* MgCdZnSe3 in Imm2: r²SCAN volume 25.9 Å³/atom
* BaPtZn in P6̄m2: r²SCAN+SOC volume 26.1 Å³/atom
* LaLuCu₂O₅ in Cm: r²SCAN volume 12.9 Å³/atom
* YPdBi₂ in P4/nmm: PET-OMAD-S (machine-learned potential) volume 24.3 Å³/atom
* Ca₆PdAu₅ in Cmmm: SevenNet-0 (machine-learned potential) volume 24.1 Å³/atom
* Ag₄In₄Te₃Se₅ in P1: PET-OMat-S (machine-learned potential) volume 31.2 Å³/atom
* ordered W₀.₇₅Mo₀.₂₅ in P4/nmm: EAM (force field) volume 15.8 Å³/atom
* Ta2WMo in P4/mmm: EAM (force field) volume 16.7 Å³/atom
* Ga₄Al₄TeSe₃S₄ in P3m1: PET-OMat-S+D3(BJ) (machine-learned potential) volume 23.5 Å³/atom
* Al₅Ga₃Sb₄As₄ in Cm: SevenNet-l3i5+D3(BJ) (machine-learned potential) volume 26.2 Å³/atom
* MnFeCo₂₀Ni₂ in Amm2: PET-OMat-S (machine-learned potential) volume 10.8 Å³/atom
* In₂Ga₃As₄Sb in Imm2: HSE06 volume 26.2 Å³/atom
* ZrTiS₂Se₂ in P2/m: rVV10 volume 22.8 Å³/atom
* SrAs2SeS3 in P1: MACE-MPA-0 (machine-learned potential) volume 28.8 Å³/atom
* RbHoS2 in R-3m: PBEsol (remark: not the ground state) volume 26.2 Å³/atom; vs expt.: volume 26.87 Å³/atom (293 K, diffraction)
* Ag₂ZnAlTe₄ in C2: r²SCAN volume 30.3 Å³/atom
* Ti₆CoCu₅ in Cmm2: r²SCAN volume 13.9 Å³/atom
* Ga₂SSe₂ in Cm: r²SCAN volume 24.1 Å³/atom
* VNi₂Zn₃ in P4/mmm: SevenNet-l3i5 (machine-learned potential) volume 12.6 Å³/atom
* Cu3Au-type AuAg₃: HSE06 volume 17.6 Å³/atom
* FeCu₄Pd₄ in I4/mmm: PBEsol volume 12.9 Å³/atom
* OsRh₄ in C2/m: PBEsol volume 13.6 Å³/atom
* MgPb₂S₃ in P3̄m1: PBEsol volume 22.9 Å³/atom
* InGa₃P₂Sb₂ in P4̄m2: PBEsol volume 25.5 Å³/atom